{"compound": "La7Mn2Al", "space_group": "P4/mbm", "method": "DFT (PBE)", "E_f [eV/atom]": 0.08}
{"compound": "HfGe4SiN8", "space_group": "R3m, rhombohedral", "method": "DFT-LDA", "remark": "doubtful: it includes the strain energy of another functional's geometry", "E_f [eV/atom]": -0.64}
{"compound": "InGa2NAs2", "space_group": "P3m1", "method": "PET-OMat-S (machine-learned potential)", "E_f [eV/atom]": 0.01}
{"compound": "Ti5C2N3", "space_group": "R-3m, rhombohedral", "method": "MACE-MPA-0 (machine-learned potential)", "E_f [eV/atom]": -1.45}
{"compound": "Mg2CdWTe6", "space_group": "Imm2, orthorhombic", "method": "optB88-vdW", "remark": "doubtful: it includes the strain energy of another functional's geometry", "E_f [eV/atom]": -0.08}
{"compound": "KNbO3", "space_group": "Amm2", "method": "DFT-LDA", "remark": "doubtful: it includes the strain energy of another functional's geometry", "E_f [eV/atom]": -2.89, "experiment": "formation enthalpy -1336 kJ/mol (orthorhombic perovskite, powder, 298 K, oxide melt solution calorimetry with thermochemical cycle)"}
{"compound": "AgZn", "space_group": "P4/mmm, tetragonal", "system": "started as P4/mmm", "method": "revPBE+D3(BJ)", "E_f [eV/atom]": -0.06, "experiment": "AgZn (phase not stated): formation enthalpy -0.0737 eV/atom (298 K)"}
{"compound": "InAlPSb", "space_group": "Pmm2, orthorhombic", "method": "PBE+D3(BJ)", "remark": "doubtful: it includes the strain energy of another functional's geometry", "E_f [eV/atom]": -0.16}
{"compound": "GeTiO4", "space_group": "P312, trigonal", "method": "r2SCAN meta-GGA", "E_f [eV/atom]": -2.48}
{"compound": "LiAlTi2O6", "space_group": "Pmm2", "method": "DFT (PBEsol)", "remark": "doubtful: it includes the strain energy of another functional's geometry", "E_f [eV/atom]": -2.75}
{"compound": "ZnSnAl4O8", "space_group": "C2/m, monoclinic", "method": "SevenNet-l3i5 (machine-learned potential)", "E_f [eV/atom]": -2.20}
{"compound": "Pb3ZnTe4", "space_group": "R-3m, rhombohedral", "method": "DFT (PBE)", "E_f [eV/atom]": -0.32}
{"compound": "BaNbS3", "space_group": "P6_3/mmc, hexagonal", "method": "PET-OMAD-S (machine-learned potential)", "E_f [eV/atom]": -1.54}
{"compound": "Sr2RuSnO6", "space_group": "Fm-3m, cubic", "method": "DFT (PBE)", "E_f [eV/atom]": -1.93}
{"compound": "Pb3S2Se", "space_group": "I4/mmm, tetragonal", "method": "DFT (PBEsol)", "E_f [eV/atom]": -0.54}
{"compound": "NaBiHf2O6", "space_group": "R3, rhombohedral", "method": "r2SCAN meta-GGA", "remark": "doubtful", "E_f [eV/atom]": -2.87}